Computed values

## beta-tin Si (I41/amd)
GGA-PBEsol results
volume: 15.1 A^3/atom
expt.: Si (Fd-3m): volume = 20.02 Å³/atom (298 K, diffraction)